Simulation summary

Experimentally, KNbO3 (P4mm) has a volume of 12.98 Å³/atom (diffraction). rhombohedral KNbO3 was studied in r2SCAN+D3(BJ)-ATM, where its volume per atom equals 12.9 Å³ per atom. Within PET-OMat-S (machine-learned potential), Fe4Ir in I4/m is found to have an elastic modulus C44 of 117.4 GPa, a ν (Hill average) of 0.244, an aggregate compressional wave velocity VP of 4.817 km s⁻¹, a shear sound speed (polycrystalline) of 2.801 km s⁻¹ and a Debye temperature derived from elastic moduli of 400.2 K. Ca4N2HCl in R-3m was studied in DFT-HSE06, where its theoretical band gap equals 3.23 eV. Within DFT-HSE06, LaCuGe in P-6m2 is found to have a density of states within about 0.2 eV of the Fermi energy of 0.422 states/eV per atom and a mean magnitude of the group velocity on the Fermi surface of 2.800 10⁵ m/s. Within DFT-HSE06, InSbSe2 in C2/m is found to have a lattice constant a of 17.40 Å, a lattice constant b of 4.062 Å, a c of 6.899 Å, a density ρ of 5.380 g/cm³, an average nearest-neighbor distance of 2.658 Å and an interaxial angle β in the conventional cell of 92.78 °. CsCl-type CsBr (under biaxial strain of -0.8% in the (110) plane) was studied in EV93, where its electron effective mass m* equals 0.35 m0. Within DD-r2SCANH, C4H4FN3O in P21/c is found to have a theoretical lowest direct band-gap energy E_dir of 6.419 eV. Sn3Si3C4Ge2 in Cm (under biaxial strain of -0.8% in the (001) plane) was studied in DFT-r2SCAN, where its longest C–X distance (X = first-shell neighbor) equals 2.360 Å and its εzz (z normal to the (001) plane) equals 0.358 %. WPt2SSe5 in P3m1 was studied in DFT-HSE06, where its theoretical band gap equals 0.00 eV. When La2O3 (C-form, Ia-3) is measured, the optical gap is 5.6 eV (film, onset of strong absorption, UV absorption edge). La2O3 in Pnma (+1% biaxial strain in the (100) plane) was studied in PBE0, where its theoretical lowest direct band-gap energy E_dir equals 4.815 eV. Within DFT-PBEsol, In2HfBr2I4 in C2/m is found to have a volume per atom of 35.5 Å³ per atom. Within PBEsol+SOC, α-O in C2/m (at 3 GPa) is found to have a largest single-site spin moment (m_max) of 0.807 μ_B and a maximum on-site orbital magnetic moment (absolute value) of 0.001 μ_B. Within MEAM (force field), MoPt3 in Pmmn is found to have a volume per atom of 14.9 Å³ per atom. Within DFT-r2SCAN, VZn2 in C2/m (fixed VAu2 cell) is found to have a net magnetic moment μ of 1.06 μB/atom. Within DFT (LDA), Cs2HfF4Br2 in C2/m is found to have a theoretical band gap of 4.70 eV. Within SevenNet-l3i5+D3(BJ) (machine-learned potential), C12Cl8AuN5O3 in C2 is found to have a volume per atom of 18.6 Å³ per atom.